DFT results

| Compound | Symmetry | System | Method | Remark | Result | experimental value |
|---|---|---|---|---|---|---|
| VPd4Au3 | Fmmm | -2% biaxial strain in the (001) plane | r2SCAN | - | lattice constant a 5.574 Å; lattice constant b 5.579 Å; lattice constant c 16.09 Å; density 14.17 g/cm³; mean distance to the nearest neighbour 2.759 Å; shortest distance from V to its first shell of neighbours 2.750 Å | - |
| cubic LaAlO3 | - | - | LDA | - | calculated band gap 3.49 eV | LaAlO3 (amorphous): band gap = 5.6 eV |
| Sc2Sb4O8BrCl | I4/mmm | - | PBEsol | - | calculated band gap 0.77 eV | - |
| La2ScGaO6 | C2/m | - | r2SCAN+rVV10 | - | mean electron effective mass 0.97 electron masses | - |
| ZnCu2GeSe4 | I-4 | - | LDA | - | volume 20.8 Å³ per atom | ZnCu2GeSe4 (I-42m): volume = 21.73 Å³/atom (diffraction) |
| BeHg3S2Se2 | R3m | - | r2SCAN | - | elastic constant C44 14.39 GPa; Poisson's ratio (Hill average) 0.374; longitudinal speed of sound in a polycrystal 3.353 km/s; transverse speed of sound in a polycrystal 1.506 km/s; elastic Debye temperature 173.9 K | - |
| Ta4CrMo | Amm2 | - | MACE-MPA-0 (machine-learned potential) | without LO-TO splitting | highest zone-center phonon frequency 238 cm⁻¹ | - |
| CsAsF4 | C2 | - | PBEsol | - | formation energy -2.41 eV per atom | - |
| Mg2Zn3S2Te3 | R3m | -1% [1-100] uniaxial strain | HSE06 | - | mean transverse strain 0.295 % | - |
| VPd6In | P4/mmm | - | r2SCAN | - | volume 15.2 Å³ per atom | - |
| Mg3Hg3Se5Te | C2/m | - | HSE06 | doubtful: it includes the strain energy of another functional's geometry | formation energy -0.65 eV per atom | - |
| Al3In3P2N3Sb | Pmm2 | +0.5% biaxial strain in the (100) plane | r2SCAN | - | density of states within about 0.4 eV of the Fermi level 0.221 states/eV per atom; energy relative to the unstrained cell 0.409 meV/atom; mean in-plane stress, positive in tension 0.719 GPa | - |